According to r²SCAN, the tungsten iron boride W$_{15}$FeB$_{16}$ [C2] has a volume of 10.3 Å³/atom. At the r²SCAN level, the strontium gold oxide SrAu$_2$O$_4$ [I4$_1$/a] shows a volume of 14.0 Å³/atom. Experimentally, SrAu2O4 (I41/a) has a volume of 13.88 Å³/atom (diffraction). According to r2SCAN+rVV10, α-sodium aluminate has a volume of 9.3 Å³/atom. At the r2SCAN+D4 level, the niobium telluride Nb$_2$Te [P4/nmm] shows a volume of 21.8 Å³/atom. According to r2SCAN0, the cesium praseodymium aluminum oxide Cs$_{24}$Pr$_7$AlO$_{24}$ [Cm] has a volume of 27.5 Å³/atom. At the r2SCAN+rVV10 level, intermetallic Ni$_4$Al [P4/mmm] shows a volume of 10.8 Å³/atom. At the r²SCAN level, Ca2PdGe3 [P6/mmm] shows a volume of 21.9 Å³/atom. As measured, Ca2PdGe3 (P6/mmm) has a volume of 21.82 Å³/atom (diffraction). According to r2SCAN+rVV10, intermetallic Hg$_6$Tl [R-3] has a volume of 25.8 Å³/atom. At the r²SCAN level, intermetallic Hf$_3$FeCo$_8$ [R-3m] shows a volume of 13.2 Å³/atom. At the r²SCAN level, N1 P3 Sr6 [R-3c] shows a volume of 30.1 Å³/atom. According to r2SCAN+rVV10, Br2 Cd1 Cl2 Tl2 [Ama2] has a volume of 31.2 Å³/atom. At the r²SCAN level, intermetallic ZrFe$_6$Sn$_6$ [P6/mmm] shows a volume of 17.1 Å³/atom. At the r²SCAN level, intermetallic TiVAl$_2$ [P4/mmm] shows a volume of 15.4 Å³/atom. At the r²SCAN level, intermetallic Ni$_2$Pd [Immm] shows a volume of 12.2 Å³/atom. According to r²SCAN, Ag2SeO4 [Fddd] has a volume of 14.7 Å³/atom. Measurements on Ag2SeO4 (Fddd) find a volume of 14.60 Å³/atom (diffraction). According to r²SCAN, RuNbO4 [I41md] has a volume of 11.2 Å³/atom. According to r²SCAN, CdBeS2 [I-42d] has a volume of 19.1 Å³/atom. According to r2SCANh, the calcium silver copper selenide Ca$_7$Ag$_{16}$CuSe$_{16}$ [Cm] has a volume of 23.1 Å³/atom. At the r2SCANh level, ordered In$_{0.0625}$Ga$_{0.9375}$N [Im-3m] shows a volume of 9.5 Å³/atom. At the rev-vdW-DF2 level, dicalcium nitride [R-3m] shows a volume of 23.3 Å³/atom. As measured, it has a volume of 24.02 Å³/atom (298 K, diffraction). According to HSE06+D3, ThHOCl [P-3m1] has a volume of 16.6 Å³/atom. According to r²SCAN, intermetallic MgPt [P4/mmm] has a volume of 15.4 Å³/atom. At the r²SCAN level, the calcium palladium hafnium oxide Ca$_{23}$PdHf$_4$O$_{32}$ [Cmmm] shows a volume of 14.3 Å³/atom. At the r2SCAN+U level, Mn1 O6 Pb2 Te1 [Fm-3m] shows a volume of 13.3 Å³/atom. At the r²SCAN level, MgRhGe [P4/nmm] shows a volume of 16.9 Å³/atom. At the r²SCAN level, the potassium platinum germanide KPtGe$_2$ [Cmcm] shows a volume of 23.4 Å³/atom. At the r2SCAN+D4 level, 1T-zirconium ditelluride shows a volume of 31.5 Å³/atom. According to r²SCAN, N1 O1 Zr3 [C2/m] has a volume of 14.4 Å³/atom. According to r²SCAN, In2 O5 Te1 [P2$_1$/c] has a volume of 14.7 Å³/atom. According to r²SCAN, MgWO4 [Cmmm] has a volume of 11.1 Å³/atom. Measurements on MgWO4 (P2/c) find a volume of 10.98 Å³/atom (diffraction). At the B3LYP level, the scandium gallium oxide ScGa$_{31}$O$_{48}$ [R3] shows a volume of 9.9 Å³/atom. According to r²SCAN, Hf3GeN2 [P63/mmc] has a volume of 13.9 Å³/atom.